Calculated properties

C3Ge3Pb2 (P3m1, trigonal)
functional: PET-OMat-S (machine-learned potential)
elastic stiffness constant C44: 10.07 GPa

CoRu3Si6 (P-4c2, tetragonal)
functional: PBE
magnetic moment: 0.00 μ_B/atom

Y2Ni2BiSb (R3m), -1.5% biaxial strain in the (0001) plane
functional: PET-OMat-S (machine-learned potential)
strain-induced change in total energy: 5.362 meV per atom
mean in-plane stress (negative in compression): -2.602 GPa

GaTe2Tl (R-3m, rhombohedral)
functional: PET-OMAD-S (machine-learned potential)
GH: 14.16 GPa
aggregate Young's modulus Y (VRH): 38.33 GPa
elastic stiffness constant C11: 61.98 GPa
elastic stiffness constant C12: 39.53 GPa
elastic stiffness constant C13: 33.59 GPa
elastic stiffness constant C33: 56.50 GPa

Co2Pd4Si3 (Amm2, orthorhombic), no spin
functional: PBE
mean atomic volume: 13.3 Å^3/atom

2H-AsIn
functional: PBEsol
ρ_calc: 5.579 g/cm³
mean NN distance: 2.635 Å
length of lattice vector a: 4.297 Å
c lattice constant: 7.062 Å
mean distance between the arsenic site and the 4 closest atoms: 2.637 Å
experimental value: a = 4.274 Å (wurtzite); AsIn (phase not stated): density 5.67 g/cm³ (single crystal, 4 K)

F4Hf2SSe (P4/mmm, tetragonal), +5.4% shear strain between [001] and [110]
functional: CHGNet 0.3.0 (machine-learned potential)
strain-induced change in total energy: 3.817 meV per atom
shear stress: 0.979 GPa

Hg2S3SeZn2 (Pmm2, orthorhombic), +1.6% uniaxial strain along [100], other dimensions held
functional: PBE
mean NN distance: 2.460 Å
minimum first-shell distance around Se: 2.494 Å
distance from Se to its farthest first-shell neighbor: 2.684 Å

HfO6Pb2Sn (P4/mmm, tetragonal), at 10 GPa
functional: PBEsol
effective mass of electrons: 0.26 m_e

AlGa5Sb6 (Cm, monoclinic)
functional: PBEsol
enthalpy of formation: -0.12 eV atom⁻¹

Ta3VS10 (Pm)
functional: PBEsol
S-site bond distance averaged over the first neighbor shell: 2.497 Å

MoTe2, 2D form, -2% uniaxial strain in its plane, at right angles to a shortest lattice vector
functional: PBE
in-plane transverse strain: 0.809 %

ordered Sc0.75In0.25N (Cmmm, orthorhombic), -1.2% biaxial strain in the (001) plane
functional: PBEsol
mean atomic volume: 11.3 Å^3/atom

Hf2O8TiZr (P2/m, monoclinic), +1.5% uniaxial strain along [001]
functional: WC
remark: doubtful
effective mass of electrons: 1.43 m_e

N2NbZr (Pmm2, orthorhombic)
functional: PET-OMAD-S (machine-learned potential)
GH: 156.7 GPa
aggregate Young's modulus Y (VRH): 391.9 GPa
polycrystalline Poisson's ratio ν (Hill average): 0.251
vL (polycrystal): 7.778 km s⁻¹
polycrystalline shear wave velocity: 4.487 km s⁻¹
Debye temperature ΘD from the average sound velocity: 660.6 K

ordered Mg0.75Zn0.25O (Cmmm, orthorhombic)
functional: PBE
mean atomic volume: 9.9 Å^3/atom

LiScFe2O4 (P4/mmm), at 6 GPa
functional: PBE
length of lattice vector a: 3.717 Å
c lattice constant: 5.625 Å
ρ_calc: 4.864 g/cm³
mean NN distance: 1.977 Å
minimum first-shell distance around Fe: 1.860 Å
distance from Fe to its farthest first-shell neighbor: 1.860 Å

AsGa2In2P3 (R3m, rhombohedral), +2% uniaxial strain along [0001]
functional: r²SCAN
strain-induced change in total energy: 3.842 meV per atom
σ (uniaxial, tension positive): 2.655 GPa

CrLiS2 (C2/m, monoclinic)
functional: PBEsol
mean atomic volume: 14.9 Å^3/atom
experimental value: CrLiS2 (P-3m1): volume 15.57 Å³/atom (diffraction)

ordered KI0.5Br0.5 (P4/mmm, tetragonal)
functional: PBE
incompressibility: 14 GPa

Pu2C3-type C3La2, -0.8% biaxial strain in the (001) plane
functional: PET-MAD-S 1.6 (machine-learned potential)
strain-induced change in total energy: 1.340 meV per atom
mean in-plane stress (negative in compression): -1.585 GPa

SnSiO4 (F-43m)
functional: PBEsol
remark: without LO-TO splitting
ω_max(Γ): 1080 cm^-1

SnGePb3 (Cm)
functional: PBEsol
mean atomic volume: 35.6 Å^3/atom

L12 FeNi3 (Pm-3m, cubic), -3% biaxial strain in the (001) plane
functional: r²SCAN
mean atomic volume: 10.5 Å^3/atom
experimental value: unstrained FeNi3 (Pm-3m): volume 11.14 Å³/atom (diffraction)

Co2Fe3Ni (P2/m, monoclinic)
functional: MACE-MPA-0 (machine-learned potential)
lowest zone-center optical phonon frequency (negative if imaginary): 82.34 cm^-1

InO6Sr2V (P4/mmm, tetragonal)
functional: PET-OMAD-S (machine-learned potential)
elastic stiffness constant C44: 47.24 GPa
polycrystalline Poisson's ratio ν (Hill average): 0.297
vL (polycrystal): 6.511 km s⁻¹
polycrystalline shear wave velocity: 3.497 km s⁻¹
Debye temperature ΘD from the average sound velocity: 497.7 K

AsRuO3 (R3m), -1.6% biaxial strain in the (0001) plane
functional: PBEsol
mean atomic volume: 12.7 Å^3/atom

Mg2SbSe2 (P63/mmc, hexagonal)
functional: r2SCAN+D3(BJ)
ρ_calc: 4.380 g/cm³
mean NN distance: 2.644 Å
length of lattice vector a: 4.107 Å
c lattice constant: 17.05 Å
mean distance between the selenium site and the 3 closest atoms: 2.519 Å

O3-NaO2Ru, -4.5% uniaxial strain along [0001], other dimensions held
functional: PET-OMat-S+D3(BJ) (machine-learned potential)
strain-induced change in total energy: 12.83 meV per atom
σ (uniaxial, tension positive): -8.579 GPa

Al2As3Ga2Sb (Amm2, orthorhombic), +1.5% uniaxial strain along [010]
functional: PBEsol
distance from Sb to its farthest first-shell neighbor: 2.604 Å
mean transverse normal strain: -0.377 %

Mo (Fm-3m, cubic)
functional: SevenNet-l3i5 (machine-learned potential)
mean atomic volume: 16.1 Å^3/atom
experimental value: Mo (Im-3m): volume 15.57 Å³/atom (diffraction)

SrYCoO4 (Cmmm), Amm2 order with 67% unlike pairs
functional: AM05
remark: doubtful
average DOS within approximately ±0.4 eV of the Fermi level: 0.382 states/eV per atom
spin polarisation of the electronic states near the Fermi level: -23.88 %